{"compound": "orthorhombic rubidium calcium chloride (RbCaCl3)", "space_group": "Pnma, #62", "method": "PBE", "ΔEf [eV/atom]": -2.3}
{"compound": "trigonal BeSO4", "space_group": "P3_121, #152", "method": "PBE", "ΔEf [eV/atom]": -1.8, "experiment": "BeSO4 (I-4): formation enthalpy = -1205.2 kJ/mol, or -2.0818 eV/atom (298 K)"}
{"compound": "orthorhombic MnTi6TeO16", "space_group": "Pmmm, #47", "method": "r2SCAN+U", "net magnetization [μ_B/atom]": 0.0}
{"compound": "rhombohedral Bi2SeS2", "space_group": "R3m, #160", "method": "r2SCAN+D4", "volume [Å³/atom]": 27}
{"compound": "monoclinic Li2MnGeO4", "space_group": "Pc, #7", "method": "r2SCAN", "volume [Å³/atom]": 11}
{"compound": "AgAlO2", "space_group": "P63/mmc", "method": "r2SCAN+rVV10", "volume [Å³/atom]": 11, "experiment": "volume = 11.09 Å³/atom (diffraction)"}
{"compound": "trigonal BaSb2O6", "space_group": "P-31m, #162", "method": "r2SCANh", "calculated band gap [eV]": 4.8}
{"compound": "monoclinic beryllium tungsten fluoride (BeW2F8)", "space_group": "C2, #5", "method": "r2SCAN+U", "net magnetization [μ_B/atom]": 0.0}